Simulation summary

With PET-OMAD-S (machine-learned potential), we obtain for Rb$_3$AgMg$_4$Sb$_4$ (rubidium silver magnesium antimonide) (I4mm) a ΔH$_f$ of -0.43 eV atom⁻¹. Calculations on BeHgMgTe$_3$ (beryllium mercury magnesium telluride) (Imm2) with GGA-PBEsol yield a transverse elastic wave velocity in the polycrystal of 1.694 km s⁻¹ and a Debye characteristic temperature from elastic data of 183.0 K. With GGA-PBEsol, we obtain for the Zn-Ti-Mo compound ZnTi$_2$Mo (P4/mmm) a ΔH$_f$ of -0.22 eV atom⁻¹. Calculations on O5 Sb2 Sr2 (C2/m) with GGA-PBEsol yield a lowest q = 0 optical phonon frequency ν$_{opt}$ (minus sign if imaginary) of 37.49 cm^-1, a mean high-frequency relative permittivity of 5.094 and a n$_{avg}$ (long-wavelength limit, mean over directions) of 2.257. With r²SCAN, we obtain for Ba2BiTaO6 (R-3) (at 20 GPa) a lowest q = 0 optical phonon frequency ν$_{opt}$ (minus sign if imaginary) of 55.83 cm^-1, a mean high-frequency relative permittivity of 5.246, a n$_{avg}$ (long-wavelength limit, mean over directions) of 2.290 and a linear birefringence (e-ray index minus o-ray index) of -0.026. Calculations on Na2La2SSe3 (P3m1) with GW (G₀W₀@r2SCAN) yield a computed direct gap E$_g$,dir of 3.572 eV. Calculations on the Rh-Mg-In compound Rh$_2$MgIn (P4/mmm) with PET-OMat-S (machine-learned potential) yield a Hill shear modulus of 68.72 GPa, an E$_{Hill}$ of 175.1 GPa, a second-order elastic constant C$_{11}$ of 201.2 GPa, a second-order elastic constant C$_{12}$ of 95.35 GPa, a second-order elastic constant C$_{13}$ of 90.77 GPa and a second-order elastic constant C$_{33}$ of 206.3 GPa. With HSE, we obtain for In1 Li1 Se1 Sn1 Te3 (P1) a computed direct gap E$_g$,dir of 1.892 eV. Calculations on LaPdAl (P-6m2) with r²SCAN yield an ab-plane ρ × λ of 13.02 10⁻¹⁶ Ω m² and a c-axis resistivity–mean free path product of 12.08 10⁻¹⁶ Ω m². Calculations on LaRuCoAs$_2$ (lanthanum ruthenium cobalt arsenide) (I$\bar{4}$m2) (cell parameters taken from SrRuCoAs$_2$) with BEEF-vdW yield a density of states within about 0.2 eV of the Fermi energy of 0.569 states/eV per atom. Calculations on Cd2MnI5Cl (Cm) (+3% uniaxial strain along [100]) with HSE yield a magnetic moment per atom of 0.56 Bohr magnetons per atom. Calculations on the Pt-Ag-Au compound Pt$_8$AgAu (P2/m) with DFT-LDA (remark: doubtful: it includes the strain energy of another functional's geometry) yield a ΔH$_f$ of 0.02 eV atom⁻¹. Calculations on P1 Sb1 Zn1 (I2$_1$2$_1$2$_1$) with HISS+SOC yield a computed direct gap E$_g$,dir of 1.773 eV. With WC, we obtain for K$_3$Cu$_3$P$_2$ (potassium copper phosphide) (R$\bar{3}$m) (remark: without LO-TO splitting) a highest Γ-point phonon frequency of 383 cm^-1. Calculations on Al4 As4 Ga2 N1 P1 (Cm) ([001]–[010] shear strain: +4.5%) with GFN1-xTB (tight binding) (remark: without LO-TO splitting) yield a highest Γ-point phonon frequency of 457 cm^-1. With DFT-LDA, we obtain for double perovskite strontium aluminum tantalate (Fm$\bar{3}$m) a ΔH$_f$ of -3.52 eV atom⁻¹. Calculations on the Sc-Zn-Al compound Sc$_2$ZnAl (P4/mmm) (biaxial ε$_∥$ = +3%, (110) plane) with r²SCAN yield a density of states within about 0.2 eV of the Fermi energy of 0.607 states/eV per atom, a mean Fermi velocity ⟨v$_F$⟩ of 3.813 10⁵ m/s, an elastic strain energy of 19.25 meV per atom and an average in-plane stress (tensile positive) of 5.062 GPa. Calculations on monoclinic indium germanate with HSE yield a computed direct gap E$_g$,dir of 3.892 eV. As measured, In2Ge2O7 (C2/m) has a band gap of 4.43 eV. With PET-OMat-S (machine-learned potential), we obtain for CaAu$_2$Si$_2$ (calcium gold silicide) (I4/mmm) a ΔH$_f$ of -0.50 eV atom⁻¹. Calculations on SrBi$_2$O$_4$ (strontium bismuth oxide) (C2/m) (+2% uniaxial deformation along [001]) with rVV10 yield an atomic volume of 18.8 Å3/atom. Calculations on At6 H3 La1 Sc2 (Cm) with BEEF-vdW yield an atomic volume of 30.2 Å3/atom. With GGA-PBEsol, we obtain for Fe$_3$Si (triiron silicide) (Fm$\bar{3}$m) (-3.6% uniaxial deformation along [110]) an atomic volume of 10.4 Å3/atom. Experimentally, unstrained Fe3Si (Fm-3m) has a volume of 11.34 Å³/atom (diffraction). Calculations on 2H-tantalum disulfide (P6$_3$/mmc) (+1.5% uniaxial deformation along [11$\bar{2}$0]) with BEEF-vdW yield a lowest q = 0 optical phonon frequency ν$_{opt}$ (minus sign if imaginary) of 14.05 cm^-1. With r2SCAN+SOC, we obtain for Mg3RhGa2 (Immm) (-2% uniaxial strain along [100]) an atomic volume of 17.8 Å3/atom. Calculations on the Co-Pt-Al compound Co$_4$PtAl$_5$ (P4/mmm) with r²SCAN yield a lowest q = 0 optical phonon frequency ν$_{opt}$ (minus sign if imaginary) of 62.81 cm^-1. With HSE, we obtain for VPtGe (vanadium platinum germanide) (P2$_1$/m) a ΔH$_f$ of -0.56 eV atom⁻¹. Calculations on MgZnO2 (I41/amd) (-1.5% biaxial strain in the (001) plane) with GW (G₀W₀@r2SCAN) yield a computed direct gap E$_g$,dir of 5.256 eV. Measurements on MgZnO2 (alloy, P63mc) find a band gap of 4.5 eV (film). With optB86b-vdW, we obtain for half-Heusler ScRhTe (remark: without LO-TO splitting) a highest Γ-point phonon frequency of 224 cm^-1. With GGA-PBEsol, we obtain for 4H-silicon carbide (P6$_3$mc) (+1.6% uniaxial deformation along [11$\bar{2}$0]) a computed band gap E$_g$ of 1.96 eV. Measurements on unstrained SiC (4H, P63mc) find a band gap of 3.1 eV (298 K). Calculations on Na4Cu2PSb (Amm2) with r²SCAN yield an electron effective mass of 0.27 mₑ. With HSE, we obtain for tetragonal YC2 (I4/mmm) (+2% uniaxial strain along [110], other dimensions held) (remark: without LO-TO splitting) a highest Γ-point phonon frequency of 1722 cm^-1. With MN15-L, we obtain for MgCdSn2P4 (I-4) a reciprocal of the direction-averaged inverse hole effective mass of 0.346 mₑ.